Calculated properties

| Compound | Symmetry | Case | Method | Remark | Mean atomic volume [Å3/atom] | lab value |
|---|---|---|---|---|---|---|
| TaCr2 | Fd-3m | +2.25% biaxial strain in the (111) plane | optB88-vdW | - | 14.0 | unstrained TaCr2 (P63/mmc): volume = 14.11 Å³/atom (diffraction) |
| ZnCdMgSe2S | #5 | - | r2SCAN meta-GGA | - | 24.7 | - |
| CuV3 | #65 | at 5 GPa | DFT-LDA | - | 11.9 | - |
| In3Al3N5As | P3m1 | - | DFT (PBEsol) | - | 14.5 | - |
| MoNb2Ta | #71 | - | r2SCAN meta-GGA | - | 17.3 | - |
| B5N2P2As | #8 | - | SevenNet-l3i5 (machine-learned potential) | doubtful: it relaxed to a cell whose proportions differ from the given one's by over 8% | 9.2 | - |
| GaNi2La | #194 | - | DFT (PBEsol) | - | 17.7 | - |
| AuBa2P | #166 | - | WC | - | 35.2 | - |